{"formula": "YIn2N3", "sg": "#36", "xc": "hybrid DFT (HSE06)", "complexity factor of the holes in HSE06": 1.9, "hole mass in HSE06, in the lightest direction [mₑ]": 2.67, "hole mass in HSE06, in the heaviest direction [mₑ]": 8.01, "least vertical distance from the holes' band to the next, near its edge, in HSE06 [eV]": 0.06, "assured complexity factor of the holes in HSE06": 0.8, "assured density-of-states mass of the holes in HSE06 [mₑ]": 2.62}
{"formula": "PtS2", "sg": "P-3m1", "xc": "vdW-DF-cx", "volume [Å³/atom]": 17.6, "experiment": "volume 18.26 Å³/atom (diffraction)"}
{"formula": "Dy2Al2TeSe5", "sg": "#38", "xc": "r2SCAN+D4", "remark": "without LO-TO splitting", "highest zone-center phonon frequency [cm-1]": 359}
{"formula": "ordered W0.5Mo0.5C (20-21)", "sg": "#187", "xc": "DFT (r2SCAN)", "surface energy [J/m2]": 3.74}
{"formula": "Pt3B2", "sg": "#167", "xc": "phonons alone in r2SCAN, at 300 K", "mean free path of electrons at 300 K in r2SCAN [nm]": 20.5}
{"formula": "K2PdP2", "sg": "Cmcm", "case": "(021) surface", "xc": "r2SCAN+rVV10", "work function [eV]": 2.22}
{"formula": "CsB3Se5", "sg": "P21/c", "case": "gap: HSE06, wavelength: 589, thickness: 500", "xc": "r2SCAN with independent particles and HSE06's gap, where absorption reaches 1 per μm", "remark": "by direct transitions alone, 0.23 eV above the indirect gap", "photon energy at which absorption reaches 1 per μm [eV]": 3.42}
{"formula": "LiGe3N4", "sg": "Pca21", "xc": "hybrid DFT (HSE06)", "theoretical least direct gap [eV]": 3.62}
{"formula": "Cs4KSiBiAs2", "sg": "#11", "case": "temperature: 300", "xc": "DFT (r2SCAN)", "lattice thermal conductivity in its best direction at 300 K by the Boltzmann equation in r2SCAN [W/(m K)]": 0.33, "mean lattice thermal conductivity with one isotope of each element at 300 K by the Boltzmann equation in r2SCAN [W/(m K)]": 0.25, "share of the heat-carrying phonons' scattering that is by four-phonon collisions at 300 K by the Boltzmann equation in r2SCAN [%]": 20.0, "free path beyond which half of the heat is carried at 300 K by the Boltzmann equation in r2SCAN [nm]": 7.3, "lattice thermal conductivity along a at 300 K by the Boltzmann equation in r2SCAN [W/(m K)]": 0.18, "lattice thermal conductivity along b at 300 K by the Boltzmann equation in r2SCAN [W/(m K)]": 0.33}
{"formula": "Zn2AlO2N", "sg": "#36", "xc": "evGW0", "theoretical band gap [eV]": 4.18}
{"formula": "SrCl2F4 (1 0 0)", "sg": "#70", "xc": "DFT (r2SCAN)", "surface energy [J/m2]": 0.27}
{"formula": "MnRhSn", "sg": "#194", "xc": "Meep, on r2SCAN", "contrast of the mask's dense lines [%]": 96.6, "mask's difference in best focus between two pitches [nm]": 5.8}
{"formula": "Sc2ZnC2", "sg": "#139", "xc": "DFT (r2SCAN)", "density [g/cm³]": 4.32, "energy above competing phases [meV/atom]": 124, "cohesive energy [eV/atom]": 5.35, "states at Fermi level [per eV per atom]": 0.35}
{"formula": "Zn2SiF6", "sg": "#205", "xc": "hybrid DFT (HSE06)", "formation energy [eV/atom]": -2.65}
{"formula": "Ru3RhSb9Te3", "sg": "#146", "case": "temperature: 300, grain: 50", "xc": "Boltzmann equation in PET-MAD, on a structure that the potential relaxed and DFT didn't", "mean lattice thermal conductivity at 300 K by the Boltzmann equation in a learned potential [W/(m K)]": 10.98, "lattice thermal conductivity in its best direction at 300 K by the Boltzmann equation in a learned potential [W/(m K)]": 11.45, "lattice thermal conductivity in its worst direction at 300 K by the Boltzmann equation in a learned potential [W/(m K)]": 10.74, "ratio of the best direction's lattice thermal conductivity to the worst's at 300 K by the Boltzmann equation in a learned potential": 1.07, "mean lattice thermal conductivity with one isotope of each element at 300 K by the Boltzmann equation in a learned potential [W/(m K)]": 11.16, "mean width of the phonons, as a share of their frequency, at 300 K by the Boltzmann equation in a learned potential [%]": 0.36}
{"formula": "Mg2CdB2", "sg": "#166", "case": "spin-orbit: if heavy", "xc": "isotropic Eliashberg theory in r2SCAN", "superconducting temperature by isotropic Eliashberg theory [K]": 0.0}